Calculated properties

| Crystal | Space group | Case | Method | Remark | Result | measured |
|---|---|---|---|---|---|---|
| CsNa2OSe3Ta | #8 | P = 3 GPa | HSE06 hybrid DFT | - | cell volume per atom 25.9 Å^3/atom | - |
| Li3VO4 (trilithium vanadate) | #13 | - | HSE06 hybrid DFT | - | ρ 3.357 g/cc; mean nearest-neighbour distance 1.857 Å; a 5.002 Å; lattice constant b 5.812 Å; unit-cell edge length c 4.883 Å; cell angle beta (conventional cell) 108.9 deg | - |
| MoNi | #221 | - | DFT (PBEsol) | - | formation energy per atom 0.27 eV per atom | - |
| C2CaF6O6S2 | #148 | biaxially strained by -2.4% in the (0001) plane | rev-vdW-DF2 | doubtful | hole eff. mass (directional harmonic avg.) 4.624 m0 | - |
| Cu4PtSr | #187 | - | DFT (PBEsol) | - | formation energy per atom -0.22 eV per atom | - |
| CNb5Sn3 | #193 | - | SevenNet-0 (machine-learned potential) | without LO-TO splitting | highest-frequency Γ mode without LO–TO splitting 446 1/cm | - |
| Bi8PdRh2Zn | #139 | - | HSE03 | - | calculated electronic band gap 0.00 eV | - |
| Cd5MgSe3Te3 | #6 | - | DFT-LDA | - | calculated electronic band gap 0.25 eV | - |
| AlCTiW | #187 | - | PET-MAD-S 1.6 (machine-learned potential) | - | Hill shear modulus 123.5 GPa; E_VRH 296.3 GPa; single-crystal elastic constant C11 311.5 GPa; single-crystal elastic constant C12 67.64 GPa; single-crystal elastic constant C13 98.20 GPa; single-crystal elastic constant C33 332.2 GPa | - |
| AlNb4Sn | #97 | - | PBEsol+DMFT | - | highest long-lived on-site d-electron moment in the paramagnetic (PM) phase 0.160 μB; max. d-shell μ_inst 1.765 μB; mass enhancement m*/m 1.141 | - |
| AgBaBiSr | #216 | biaxially strained by -1% in the (111) plane | DFT-LDA | - | calculated electronic band gap 0.00 eV | - |
| SSe7Sn3Ti | #156 | - | optB88-vdW | - | cell volume per atom 25.8 Å^3/atom | - |
| RbTlSc2Se4 | P-6m2 | - | HSE06 hybrid DFT | - | ρ 5.374 g/cc; mean nearest-neighbour distance 2.888 Å; a 3.986 Å; unit-cell edge length c 15.62 Å; average nearest-neighbor distance at the 3-coordinate Se site 2.737 Å | - |
| Pb3S6Sn2Zn | #12 | - | PET-OMAD-S (machine-learned potential) | - | bulk modulus B_0 48 GPa | - |
| Be2IrO6Zn | #148 | - | DFT (PBEsol) | doubtful | formation energy per atom -1.54 eV per atom | - |
| BiTi | #221 | - | MACE-MPA-0 (machine-learned potential) | - | cell volume per atom 22.2 Å^3/atom | - |
| Pd4RuTa | #216 | - | DFT (PBEsol) | - | lowest optical phonon frequency at Γ (imaginary shown as negative) -66.22 1/cm | - |
| Cd2Mg3Se5 | #119 | - | GW (G0W0@HSE06) | - | calculated minimum direct band gap 3.011 eV | - |
| Mg2Cd2ZnS5 | P1 | P1 order with 60% unlike pairs | mBEEF | - | calculated electronic band gap 2.89 eV | - |
| C3Nb4Ti | #194 | P = 16 GPa | r2SCAN meta-GGA | - | a 3.069 Å; unit-cell edge length c 24.45 Å; ρ 7.585 g/cc; mean nearest-neighbour distance 2.258 Å; minimum first-shell distance around Nb 2.140 Å; largest Nb–ligand distance in the first coordination shell 2.203 Å | - |
| As2BIn2Sb | #44 | under uniaxial strain of -1% in the [100] direction | r2SCAN meta-GGA | - | electronic density of states near the Fermi level (within about 0.2 eV) 0.113 states/eV per atom; energy difference ΔE with respect to the unstrained lattice 0.729 meV/atom; σ_uniaxial (tensile > 0) -0.826 GPa | - |
| In4Sb2Se9 | #8 | - | r2SCAN+D3(BJ) | - | formation energy per atom -0.55 eV per atom | - |
| AlAuSe2 | #122 | - | HSEsol | - | CBM effective mass 0.10 m0 | - |
| CsLaLiO6Ru | #216 | - | SCAN+rVV10 | - | formation energy per atom -1.83 eV per atom | - |
| InSbSeTe2 | C2 | - | SevenNet-l3i5 (machine-learned potential) | without LO-TO splitting | highest-frequency Γ mode without LO–TO splitting 187 1/cm | - |
| alpha-stannous sulfide | - | - | r2SCAN meta-GGA | - | cell volume per atom 25.6 Å^3/atom | volume = 24.31 Å³/atom (diffraction) |
| Au8Fe3 | #12 | - | DFT (PBEsol) | - | lowest optical phonon frequency at Γ (imaginary shown as negative) 38.65 1/cm | - |
| Br6PtSr | #166 | - | HSE06+D3 | - | cell volume per atom 34.6 Å^3/atom | - |
| CuMgSn2 | #63 | - | PET-OMat-S (machine-learned potential) | - | lowest optical phonon frequency at Γ (imaginary shown as negative) 51.07 1/cm | - |
| Au2BaO8Sr | #1 | - | r2SCAN meta-GGA | - | ρ 6.749 g/cc; mean nearest-neighbour distance 1.855 Å; a 4.787 Å; lattice constant b 5.873 Å; unit-cell edge length c 6.669 Å; average nearest-neighbor distance at the 4-coordinate Au site 2.018 Å | - |
| Hg2MgTe5Zn2 | #44 | - | r2SCAN meta-GGA | - | calculated electronic band gap 0.73 eV | - |
| AlLaPd | #62 | in the unit cell of GdPdAl | PBEsol+SOC | - | calculated electronic band gap 0.00 eV | - |